Calculated properties

NaTaS3 (R3c) | DFT-r2SCAN | V/N 21.3 Å³ per atom
epsilon-TiH2, biaxially strained by +0.8% in the (001) plane | DFT-r2SCAN | lowest zone-center optical phonon frequency (negative if imaginary) 1064 cm⁻¹
Co2In (P63/mmc), at 16 GPa | PET-OMat-S (machine-learned potential) | V/N 12.8 Å³ per atom
WMoS3Te (Imm2), biaxially strained by -1.5% in the (010) plane | PBE+D3(BJ) | V/N 18.8 Å³ per atom
Fe7Co (Cmmm) | PET-OMat-S (machine-learned potential) | V/N 11.4 Å³ per atom
LiHgP (F-43m), biaxially strained by +3% in the (111) plane | r2SCAN+D3(BJ) | strain energy 12.72 meV/atom | average in-plane stress (σxx + σyy)/2 (tensile > 0) 3.493 GPa
NiSe (R3m) | optB86b-vdW | V/N 15.8 Å³ per atom; vs observed: NiSe (P63/mmc): volume 15.51 Å³/atom (diffraction)
wurtzite CuCl (P63mc), biaxially strained by +1% in the (0001) plane | DFT-PBEsol | calculated VBM–CBM gap 0.41 eV; vs observed: unstrained CuCl (F-43m): band gap 3.4 eV
CSi3 (R3m) | DFT-r2SCAN | ΔHf 0.27 eV atom⁻¹
Ga2Al3P2As3 (R3m), under uniaxial strain of +1% in the [1-100] direction | DFT-PBEsol (remark: doubtful) | me* 0.34 m0
Hf3Co2Cu2Sn4 (C2/m) | DFT-PBE | lattice parameter a 15.22 Å | lattice parameter b 4.180 Å | lattice constant c 6.730 Å | ∠(a, c) of the conventional cell 110.3 °
TiSO5 (Pnma), 4.5 GPa | DFT-PBEsol | calculated smallest direct gap 2.250 eV